First-principles data

Measurements on unstrained CdTe (F-43m) find a highest zone-centre phonon of 141 cm⁻¹ (Raman scattering). HSE06 predicts that cubic CdTe (uniaxial strain ∥ [110]: +0.8%) (remark: without LO-TO splitting) has a highest zone-center phonon of 136 cm⁻¹.